Simulation summary

ordered Cd0.5Mg0.5S0.5Se0.5 (P-4m2)
functional: GW (G₀W₀@r2SCAN)
computed band gap: 3.2 eV

Ba2CdO6W (I4/m), at 2 GPa
functional: N12-SX
computed band gap: 4.8 eV

wurtzite InSb (P63mc), +4.5% shear strain between [0001] and [1-100]
functional: HSE
remark: doubtful: the gap is so narrow that the bands may be crossed or inverted
computed band gap: 0.1 eV
lab value: unstrained InSb (cubic, F-43m): band gap 0.18 eV (300 K)

Sc2Se3 (R-3c)
functional: HSE
computed band gap: 2.0 eV
lab value: Sc2Se3 (Fddd): band gap 2.13 eV

O8Sr3V2 (R-3m), -1.2% biaxial strain in the (0001) plane
functional: HSE
computed band gap: 5.3 eV
lab value: unstrained O8Sr3V2 (R-3m): optical gap 3.75 eV (powder, diffuse reflectance edge)

AsGeMgP (R3m)
functional: HSE
computed band gap: 0.0 eV

ordered BeCd0.5Hg0.5Se2 (I-4)
functional: HSE
computed band gap: 2.2 eV

ordered GeS0.5Se1.5 (Cm), -1.2% biaxial strain in the (001) plane
functional: QSGW
computed band gap: 3.0 eV